Zr-Ti compound ZrTi$_{5}$ (space group P$\bar{6}$m2, no. 187), under 20 GPa
functional: GGA-PBEsol
density of states within about 0.2 eV of the Fermi energy: 0.912 states/eV per atom

B2 AlRu (space group Pm$\bar{3}$m, no. 221)
functional: GGA-PBE
single-crystal elastic constant C44: 127.9 GPa
Poisson's ratio (Voigt–Reuss–Hill average): 0.275
polycrystalline longitudinal sound velocity: 6.649 km/s
polycrystalline transverse sound velocity: 3.705 km/s
Debye temperature from elastic constants: 515.4 K
lab value: Poisson's ratio = 0.28 (polycrystal, experimental column of Table 8)